First-principles data

1. CoNiAl2 [Pmma]: MEAM (force field) bulk modulus B 161 GPa
2. KCsCl2 [#11], neutral Cs_K, 32-atom cell, from the pure elements: LAK (remark: doubtful: it includes the strain energy of another functional's geometry) E_form 0.47 eV
3. PbSbAsO6 [P312]: DFT-LDA (remark: doubtful: it includes the strain energy of another functional's geometry) alloy formation enthalpy from the P-31m parent compounds PbSb2O6 and PbAs2O6 14.07 meV per atom
4. Pb4SSe3 [#123]: GGA-PBEsol atomic volume 27.8 A^3/atom
5. Pt3Ta [#59], (100) face, 9.1 Å film: r²SCAN specific surface energy 1.99 J m⁻²
6. LiBGeO4 [#82], neutral Cu_i, 35-atom cell: GGA-PBE max. displacement of host atoms 0.068 Å
7. PdAg3Co4 [#166]: MACE-MPA-0 (machine-learned potential) C44 48.90 GPa, highest Γ-point phonon frequency of the simulation cell 244.3 cm-1, Poisson's ratio (Voigt–Reuss–Hill average) 0.327, polycrystalline longitudinal elastic wave velocity v_l 4.779 km/s, transverse acoustic velocity v_T in polycrystalline form 2.424 km/s, Debye temperature from elastic constants 333.2 K
8. Mg6Sb3As [Cm]: GGA-PBE atomic volume 25.4 A^3/atom
9. delafossite silver indium oxide [#166], (11-20) face, 4.9 Å film: HSEsol EA 4.02 eV
10. wurtzite InSb [P63mc], (11-20) surface, 9.2 Å film: HSE03 valence band maximum below the vacuum level 5.06 eV; vs measured: InSb (F-43m): ionisation energy = 4.8 eV (sum of gap and electron affinity)
11. Al2B3P5 [#8], (010) face, 3.4 Å film: GGA-PBEsol valence band maximum below the vacuum level 5.69 eV
12. WN (tungsten mononitride) [#194], neutral V_N, 32-atom cell: r²SCAN mean density of states in a window of roughly ±0.4 eV centred on E_F 0.331 states/eV per atom
13. GeSnO4 [P21]: GGA-PBE atomic volume 17.2 A^3/atom
14. Pb2SSe [#166], (11-20) face, 10.8 Å film: PBE0@PBE computed E_g 1.24 eV; vs measured: bulk PbS0.5Se0.5 (alloy, Fm-3m): band gap = 0.33 eV (300 K)
15. LuScO3 (lutetium scandate) [#156], (11-20) face, 5.1 Å film: DFT-LDA nearest-neighbor distance averaged over all atoms 2.003 Å, z_max − z_min of the slab's atomic positions 3.998 Å, closest atom–atom distance 1.903 Å
16. Ni3Te4 [#12]: MACE-MPA-0 (machine-learned potential) atomic volume 20.8 A^3/atom
17. InGaAlP3 [Cm], neutral In-on-P antisite (next to 2 Al, 1 Ga and 1 In), under +1.6% of biaxial strain in the (100) plane (on the ordered crystal's own axes), 36-atom cell, from the pure elements: r²SCAN (remark: doubtful: it includes the strain energy of another functional's geometry) E_form 3.66 eV
18. CoPtOSe [#160]: GGA-PBE (remark: doubtful: it includes the strain energy of another functional's geometry) ΔH_f -0.19 eV per atom
19. SnSi2CGe2 [P3m1], (11-20) surface, 3.8 Å film: GGA-PBEsol valence band maximum below the vacuum level 4.92 eV
20. Cd3SSe2 [#44], (010) face, 6.4 Å film: GGA-PBEsol nearest-neighbor distance averaged over all atoms 2.541 Å, z_max − z_min of the slab's atomic positions 4.586 Å, closest atom–atom distance 2.506 Å
21. Li2HCl [R-3m], (10-10) surface, 3.8 Å film: r²SCAN specific surface energy 0.30 J m⁻²
22. Mg2PCl [#156], (11-20) face, 11.9 Å film: TPSS valence band maximum below the vacuum level 5.01 eV
23. Ru2TiTa [#123], (110) face, 4.4 Å film: PET-OMat-S (machine-learned potential) specific surface energy 2.20 J m⁻²
24. SnSi3CGe3 [Cm], Bi substituting for Sn, 1 in 4: DFT-LDA computed highest occupied to lowest unoccupied eigenvalue gap 0.000 eV